## WSSe, neutral point defect V_S in a sheet, relative to the pure elements, supercell of 36 atoms
PBEsol results
remark: doubtful: it includes the strain energy of another functional's geometry
formation energy: 3.7 eV

## GaAlAs2(100) surface [Pmn2_1], 6.1 Å slab
PBE results
electron affinity: 4.4 eV

## MgS (magnesium sulfide), film, in (001) orientation,, approx. thickness 10 Å, Ca instead of the outermost Mg
HSE06@PBE results
ionization potential: 5.3 eV

## chalcopyrite CuInSe2 [I-42d], (110) surface, 4.1 Å film
WC results
ionization potential: 5.1 eV
experimental value: CuInSe2 (I-42d): ionisation energy = 5.65 eV (single crystal, (011) face, photoelectron spectroscopy)